- monoclinic Ta2Te2S (P2_1/m, no. 11): DFT (r2SCAN) bulk modulus 68 GPa
- Ca2V3O8 (C2/m), temperature: 300, grain: 50, mass of: Ca, mass: 200.0: Boltzmann equation in r2SCAN+U+rVV10, with Ca's mass set to 200 (remark: without scattering by spins) lattice thermal conductivity along b at 300 K by the Boltzmann equation in r2SCAN+U, with one element's mass changed 4.57 W/(m K), lattice thermal conductivity along c at 300 K by the Boltzmann equation in r2SCAN+U, with one element's mass changed 5.32 W/(m K), mean lattice thermal conductivity in grains of 50 nm at 300 K by the Boltzmann equation in r2SCAN+U, with one element's mass changed 2.78 W/(m K)
- Bi4Te3S3 (R3m): Boltzmann equation in r2SCAN+rVV10 share of the lattice thermal conductivity that is tunnelling between modes at 300 K by the Boltzmann equation in r2SCAN 12.00 %, mean width of the phonons, as a share of their frequency, at 300 K by the Boltzmann equation in r2SCAN 4.30 %, mean lattice thermal conductivity at 300 K by the Boltzmann equation in r2SCAN 1.60 W/(m K)
- triclinic CuGd3O6 (P-1, no. 2): r2SCAN+U, with HSE06's ε∞ highest vibration at Γ, with the longitudinal shift 673 cm⁻¹
- rhombohedral SnLiP (R-3m, no. 166): DFT (r2SCAN) bulk modulus 45 GPa
- orthorhombic AlGaZnO4 (121) surface (Imma, no. 74): DFT (r2SCAN) (remark: may be polar) surface energy 1.73 J/m2
- triclinic CsAs2Te4 (001) surface (P-1, no. 2): r2SCAN+rVV10 surface energy 0.21 J/m2
- rhombohedral ZrMgO3 (R-3, no. 148): DD-r2SCANH with spin-orbit coupling excess of the least direct gap over the band gap by DD-r2SCANH 0.02 eV
- Th2N2Te (I4/mmm): DFT (r2SCAN) formation energy -2.08 eV/atom
- orthorhombic IrNiSi (Pnma, no. 62): DFT (LDA) volume 11.8 Å³/atom
- tetragonal AlHg2CuS4 (I-4, no. 82), temperature: 300: DFT-PBEsol lattice thermal conductivity along c at 300 K by the Boltzmann equation in PBEsol 1.16 W/(m K)
- tetragonal Cs3TaO8 (101) surface (I-42m, no. 121): DFT (r2SCAN) surface energy 0.28 J/m2
- cubic ordered Zr0.125Ti0.875N (Fm-3m, no. 225): DFT (r2SCAN) density 5.68 g/cm³, energy above competing phases 33 meV/atom, cohesive energy 6.71 eV/atom, states at Fermi level 0.43 per eV per atom
- MgZn2-type Tc2Sc: DFT (r2SCAN) calculated band gap 0.00 eV; vs measured: band gap = 0 eV (a metal, no gap)
- anti-bixbyite Ca3N2: the Bethe-Salpeter equation (on r2SCAN's bands) binding energy of the lowest singlet exciton by the Bethe-Salpeter equation 0.165 eV, separation of the lowest singlet from the first that isn't dark 165 meV
- CaAl2Si2-type BaMg2As2 (P-3m1): DFT (r2SCAN) lattice thermal conductivity in its best direction at 300 K by the Boltzmann equation in r2SCAN 6.67 W/(m K)
- orthorhombic HfCaO3: r2SCAN, quasi-harmonic to first order mean linear thermal expansion at 300 K by r2SCAN 7.9 10⁻⁶/K, mean linear thermal expansion from 300 to 1000 K by r2SCAN 9.1 10⁻⁶/K, mean Grüneisen parameter at 300 K by r2SCAN 1.51, thermal pressure coefficient at 300 K by r2SCAN 3.92 MPa/K, thermal expansion along a at 300 K by r2SCAN 2.3 10⁻⁶/K, thermal expansion along b at 300 K by r2SCAN 9.1 10⁻⁶/K; vs measured: linear thermal expansion coefficient = 7.28 10⁻⁶/K (298 to 1273 K), linear thermal expansion coefficient = 7 10⁻⁶/K (283 to 1573 K)
- YAgIn2 (Cmcm), (170) surface: DFT (r2SCAN) surface energy 0.88 J/m2
- trigonal Al6CuRu5 (P-3m1, no. 164), spin-orbit: if heavy: anisotropic Eliashberg theory in r2SCAN superconducting temperature by anisotropic Eliashberg theory in r2SCAN, with any correction for spin-orbit coupling 0.0 K
- trigonal RhAgK2I6 (P-3m1, no. 164): an independent-particle absorption spectrum (r2SCAN+rVV10, shifted to HSE06's gap) calculated height of the onset of absorption above the band gap 0.18 eV, birefringence at 589 nm 0.117, refractive index at 589 nm 2.53
- orthorhombic Bi24O41As2 (P222, no. 16): DFT (r2SCAN) density 8.88 g/cm³, energy above competing phases 3 meV/atom, cohesive energy 3.97 eV/atom
- Zn3Te2Se (Cc): strained cells' levels (r2SCAN, without spin-orbit coupling) holes' deformation potential 2.3 eV
- rhombohedral CoFe7 (11-20) surface (R-3m, no. 166): DFT (r2SCAN) surface energy 2.57 J/m2
- hexagonal Al5La (P6/mmm, no. 191): DFT (r2SCAN) net magnetic moment 0.00 μB/atom
- monoclinic LaN2 (C2/c, no. 15): rev-vdW-DF2 calculated band gap 0.00 eV
- orthorhombic Ir5Fe3 (Cmmm, no. 65): DFT (r2SCAN) shear modulus 140 GPa, Young's modulus 359 GPa
- Ga3AlN4 (Pmn21), (100) surface: DFT (r2SCAN) surface energy 2.10 J/m2
- Ti6SiN4 (Cmcm): DFT (r2SCAN) formation energy -1.62 eV/atom
- monoclinic W2ZrO8 (C2/c, no. 15): Boltzmann equation in r2SCAN share of the lattice thermal conductivity that is tunnelling between modes at 300 K by the Boltzmann equation in r2SCAN 22.48 %, ratio of the best direction's lattice thermal conductivity to the worst's at 300 K by the Boltzmann equation in r2SCAN 1.45, lattice thermal conductivity in its worst direction at 300 K by the Boltzmann equation in r2SCAN 1.71 W/(m K), mean width of the phonons, as a share of their frequency, at 300 K by the Boltzmann equation in r2SCAN 2.79 %, mean lattice thermal conductivity in r2SCAN at 300 K 2.15 W/(m K); vs measured: W2ZrO8 (P213): thermal conductivity = 0.8 W/(m K) (298 K)
- NiIr3Si2 (P21/m): DFT (r2SCAN) bulk modulus 275 GPa
- tetragonal ordered BeTe0.5Se0.5 (I-42d, no. 122): r2SCAN+rVV10 volume 19.6 Å³/atom
- tetragonal MgGeP2 (I-42d, no. 122): a fit to the RPA's screening (on r2SCAN's bands) inverse range of the screening 1.19 Å⁻¹